{"compound": "rhombohedral LiAsO₃ (lithium metaarsenate)", "space_group": "R3m, no. 160", "measured": "LiAsO3 (R-3): volume 9.48 Å³/atom (diffraction)", "method": "r2SCAN+D3(BJ)", "V/N [A^3/atom]": 14.3}
{"compound": "MnP-type tungsten phosphide", "system": "uniaxially strained by +0.5% along [100]", "method": "GGA-PBE", "longest W bond length in the first coordination shell [angstrom]": 2.558, "mean transverse normal strain [%]": -0.140}
{"compound": "trigonal CoCu₂", "space_group": "P3̄m1, no. 164", "method": "GGA-PBEsol", "D_calc [g/cm³]": 9.365, "average nearest-neighbour interatomic distance [angstrom]": 2.476, "lattice parameter a [angstrom]": 2.476, "lattice parameter c [angstrom]": 6.210, "mean bond length between the Cu site and its 3 nearest neighbours [angstrom]": 2.476}
{"compound": "monoclinic ordered Sn₀.₅Ge₀.₅S₀.₂₅Se₀.₇₅", "space_group": "Pm, no. 6", "method": "revPBE", "conduction-band effective mass [mₑ]": 0.30}
{"compound": "cubic Zn₃P₂ (zinc phosphide)", "space_group": "Pn3̄m, no. 224", "measured": "Zn3P2 (P42/nmc): band gap 1.5 eV", "method": "GGA-PBEsol", "theoretical energy band gap [eV]": 0.00}
{"compound": "cubic Ti (titanium)", "space_group": "Im3̄m, no. 229", "measured": "density 4.35 g/cm³ (β, high-temperature phase, first solid formed on freezing), a = 3.31 Å (bcc, high-temperature allotrope)", "method": "GGA-PBEsol", "D_calc [g/cm³]": 4.836, "average nearest-neighbour interatomic distance [angstrom]": 2.774, "lattice parameter a [angstrom]": 3.203, "mean bond length between the Ti site and its 8 nearest neighbours [angstrom]": 2.774}
{"compound": "rhombohedral Li₂VNbO₆", "space_group": "R3̄, no. 148", "method": "GGA-PBE", "K0 [GPa]": 144}
{"compound": "Ca3PCl3", "space_group": "Pm-3m", "method": "rSCAN", "conduction-band effective mass [mₑ]": 0.47}
{"compound": "rhombohedral Mg₂Zn₅O₇", "space_group": "R3m, no. 160", "method": "GGA-PBE", "hole eff. mass (directional harmonic avg.) [mₑ]": 0.762}
{"compound": "orthorhombic NaLuTi₂O₆", "space_group": "Amm2, no. 38", "system": "at 7.5 gigapascals", "method": "GGA-PBE", "hole eff. mass (directional harmonic avg.) [mₑ]": 1.454}
{"compound": "tetragonal Zr₂N", "space_group": "P4₂/mnm, no. 136", "method": "GGA-PBEsol", "average DOS within approximately ±0.2 eV of the Fermi level [states/eV per atom]": 0.501}
{"compound": "orthorhombic GeSnO₃", "space_group": "Amm2, no. 38", "method": "optB88-vdW", "V/N [A^3/atom]": 14.1}
{"compound": "trigonal GeIn₂Sb₂Te₇", "space_group": "P3m1, no. 156", "method": "LDA", "V/N [A^3/atom]": 29.0}
{"compound": "orthorhombic ordered Zr₀.₅Ti₀.₅Si", "space_group": "Pmn2₁, no. 31", "system": "uniaxially strained by +3% along [100]", "method": "GGA-PBE", "V/N [A^3/atom]": 16.6}
{"compound": "β-lead(II) fluoride", "system": "starting from the Aba2 structure", "measured": "formation enthalpy -676.13 kJ/mol (beta)", "method": "r²SCAN", "remark": "doubtful: it includes the strain energy of another functional's geometry", "formation energy per atom [eV/atom]": -2.59}
{"compound": "orthorhombic Co₃NiSi₈", "space_group": "Pmmm, no. 47", "system": "uniaxially strained by +3% along [001]", "method": "LDA", "theoretical energy band gap [eV]": 0.00}
{"compound": "orthorhombic ScGaAlN₃", "space_group": "Imm2, no. 44", "method": "SevenNet-l3i5 (machine-learned potential)", "arithmetic mean of the Voigt and Reuss shear moduli [GPa]": 99.10, "modulus of elasticity (Hill average) [GPa]": 257.6, "νH": 0.300, "vL (polycrystal) [km/s]": 8.273, "transverse sound velocity vt of the polycrystalline aggregate [km/s]": 4.423, "ΘD (elastic) [K]": 681.9}
{"compound": "trigonal ordered Cd₀.₂₅Mg₀.₇₅S₀.₇₅Te₀.₂₅", "space_group": "P3m1, no. 156", "system": "under biaxial strain of +2% in the (0001) plane", "method": "GW (G₀W₀@PBE)", "theoretical energy band gap [eV]": 2.34}
{"compound": "defect chalcopyrite mercury indium selenide", "measured": "a = 5.764, c = 11.8 Å, density 6.26 g/cm³ (tetragonal, experimental density)", "method": "r²SCAN", "lattice parameter a [angstrom]": 5.945, "lattice parameter c [angstrom]": 11.67, "D_calc [g/cm³]": 6.009, "average nearest-neighbour interatomic distance [angstrom]": 2.621}
{"compound": "Sb₂Te₃ (antimony(III) telluride)", "system": "2D sheet, both in-plane lattice constants changed by +1.5%", "method": "GGA-PBEsol", "energy relative to the unstrained structure [meV/atom]": 3.277, "mean normal membrane stress (tension positive) [N/m]": 1.125}
{"compound": "rhombohedral SbGaSe₂Te", "space_group": "R3m, no. 160", "method": "LDA", "remark": "doubtful: it includes the strain energy of another functional's geometry", "formation energy per atom [eV/atom]": -0.25}
{"compound": "orthorhombic Nb₂O₅ (niobium(V) oxide)", "space_group": "Pbam, no. 55", "measured": "Nb2O5 (phase not stated): band gap 3.48 eV", "method": "HSE06@PBE", "theoretical energy band gap [eV]": 4.43}
{"compound": "tetragonal MnNbO₄", "space_group": "I4̄m2, no. 119", "method": "vdW-DF-C09", "average DOS within approximately ±0.2 eV of the Fermi level [states/eV per atom]": 0.212, "spin polarization near EF [%]": 68.43, "highest spin moment of any atom [μ_B]": 3.439}
{"compound": "monoclinic Ga₄Al₄NP₇", "space_group": "Cm, no. 8", "method": "HSE06@PBE", "theoretical energy band gap [eV]": 0.92}
{"compound": "CdZn4S5", "space_group": "P3m1", "system": "-1% biaxial strain in the (0001) plane", "method": "r²SCAN", "lattice parameter a [angstrom]": 3.823, "lattice parameter c [angstrom]": 32.18, "D_calc [g/cm³]": 4.355, "average nearest-neighbour interatomic distance [angstrom]": 2.343, "minimum distance from S to its nearest neighbors [angstrom]": 2.318, "longest S bond length in the first coordination shell [angstrom]": 2.525}
{"compound": "27R-silicon carbide", "system": "uniaxially strained by -2.4% along [11̄00]", "method": "GGA-PBEsol", "mean transverse normal strain [%]": 0.386}
{"compound": "monoclinic Pb₂ZrSnSe₆", "space_group": "Cm, no. 8", "method": "GGA-PBEsol", "theoretical lowest direct bandgap [eV]": 0.803}
{"compound": "Sc2GaN3", "space_group": "I4/mmm", "method": "PET-OMat-S (machine-learned potential)", "K0 [GPa]": 189}
{"compound": "tetragonal TaW₄GeSi₉", "space_group": "I4mm, no. 107", "system": "under biaxial strain of +0.5% in the (001) plane", "method": "GGA-PBE", "average DOS within approximately ±0.4 eV of the Fermi level [states/eV per atom]": 0.199, "energy relative to the unstrained structure [meV/atom]": 0.994, "average in-plane normal stress (+ tensile, − compressive) [GPa]": 2.258}
{"compound": "tetragonal BaMnSb₂", "space_group": "I4/mmm, no. 139", "system": "under biaxial strain of +1% in the (001) plane", "measured": "BaMnSb2 (I4/mmm): ordered moment 3.95 μB (for Mn, at 4 K, by neutron diffraction, on a single crystal)", "method": "r²SCAN", "highest spin moment of any atom [μ_B]": 4.148}
{"compound": "tetragonal ordered KInI₀.₅Cl₀.₅Br", "space_group": "P4mm, no. 99", "method": "r²SCAN", "conduction-band effective mass [mₑ]": 0.78}
{"compound": "CuPt-ordered In₀.₅Ga₀.₅Sb", "measured": "In0.5Ga0.5Sb (alloy, F-43m): band gap 0.43 eV", "method": "mBJ", "theoretical energy band gap [eV]": 0.19}